First-principles data

Compound	Symmetry	System	Theory	Calculated band gap [eV]	measured
cubic boron arsenide	-	-	WC	1.10	band gap 1.81 eV (cubic)
SrCaTe2	P4/mmm	-	DFT-PBE	1.54	-
ordered HfNiSn<sub>0.5</sub>Ge<sub>0.5</sub>	P-4m2, tetragonal	-	HSEsol	0.62	-
tetragonal magnesium fluoride	-	external pressure of 6 GPa	GW (G₀W₀@PBE)	11.74	MgF2 (P42/mnm) at ambient pressure: band gap 12.4 eV (reflectance)
K2Se	Fm-3m	on the lattice of K2Te	HSE06@PBE	2.60	-
cesium auride (CsAu)	Pm-3m, cubic	-	DFT-r2SCAN	1.32	optical gap 2.5 eV (strong excitonic absorption threshold, weaker absorption at lower energies, optical absorption)
lithium fluoride (LiF)	Fm-3m, cubic	-	WC	9.06	band gap 13.6 eV (direct, at zone centre)
Cu3Au-type Pt<sub>3</sub>Sn	-	external pressure of 8 GPa	DFT-PBE	0.00	-
cubic lithium iodide	-	(001) biaxial strain, ε<sub>∥</sub> = +1.5%, ε<sub>⊥</sub> = 0	GW (G₀W₀@PBE)	5.89	unstrained LiI (Fm-3m): optical gap 5.94 eV (lowest exciton peak)
NbAl3	I4/mmm	on the lattice of CuAl3	DFT (LDA)	0.00	unstrained NbAl3 (phase not stated): band gap 0 eV (metallic, no gap)
B1 magnesium selenide	-	under uniaxial strain of -1.5% in the [110] direction	DFT-r2SCAN	2.37	unstrained MgSe (zinc blende, F-43m): band gap 4.05 eV (300 K)
CuIn<sub>2</sub>	I4/mcm, tetragonal	lattice fixed to that of AgIn<sub>2</sub>	DFT-PBEsol	0.00	-
ordered Mg<sub>0.5</sub>Hg<sub>0.5</sub>S	P-4m2, tetragonal	ε<sub>biax</sub> = +1% in the (001) plane	HSE06@PBE	2.12	-
B1 barium selenide	-	-	GW (G₀W₀@PBE)	3.10	band gap 3.58 eV
CaMg2Sb2	P-3m1	at 2 GPa	HSE06@PBE	1.24	-
MgCuO₂	R3m, No. 160	-	PBE+D3(BJ)	0.00	-
ordered PbTe<sub>0.25</sub>S<sub>0.75</sub>	Pm-3m, cubic	-	mBJ	0.56	-
palladium sulfide (PdS)	P6<sub>3</sub>/mmc, hexagonal	-	DFT-HSE06	0.00	PdS (P42/m): optical gap 1.6 eV (at an unstated temperature)
2H-silicon carbide	-	(10-10) biaxial strain, ε<sub>∥</sub> = -2.25%, ε<sub>⊥</sub> = 0	DFT-PBEsol	2.02	unstrained SiC (2H, P63mc): band gap 3.2 eV
Ti2AlC MAX phase	P63/mmc	-1% biaxial strain in the (0001) plane	DFT-PBEsol	0.00	unstrained Ti2AlC (MAX phase, P63/mmc): band gap 0 eV (a metal, no gap)
ordered Sn<sub>0.75</sub>Si<sub>0.25</sub>O<sub>2</sub>	Immm, orthorhombic	-	SCAN	2.20	-
zinc-blende ZnS	F-43m	-1% uniaxial strain along [111]	GLLB-SC	3.70	unstrained ZnS (sphalerite, F-43m): band gap 3.6 eV (at Γ)
InAl<sub>2</sub>P<sub>2</sub>Sb	I-4m2, tetragonal	-	DFT (LDA)	0.91	-
zinc-blende CdSe	F-43m	+1% biaxial strain in the (001) plane	RPBE	0.52	unstrained CdSe (sphalerite, F-43m): band gap 1.7 eV (300 K, direct)
GaAlN2	P3m1	-	DFT-r2SCAN	3.38	-
Ru<sub>3</sub>Mo	P4/mmm, tetragonal	lattice fixed to that of W<sub>3</sub>Mo	AM05	0.00	-
hcp Li	P63/mmc	+3% uniaxial strain along [0001], other dimensions held	revPBE+D3(BJ)	0.00	unstrained Li (phase not stated): band gap 0 eV (a metal, no gap)
B1 lead selenide	-	external pressure of 2 GPa	GW (G₀W₀@PBE)	0.47	PbSe (halite, Fm-3m) at ambient pressure: band gap 0.27 eV
Sb<sub>2</sub>AlP<sub>3</sub>	I-4m2, tetragonal	-	DFT-HSE06	0.00	-
zinc-blende Sn<sub>0.5</sub>Ge<sub>0.5</sub>	-	ε<sub>biax</sub> = -1.6% in the (001) plane	DFT-PBEsol	0.00	-
GaAl2As3	I-4m2	-	GW (G₀W₀@PBE)	1.92	-
tetragonal perovskite lead titanate	-	(001) biaxial strain, ε<sub>∥</sub> = +2.4%, ε<sub>⊥</sub> = 0	DFT-PBEsol	1.77	-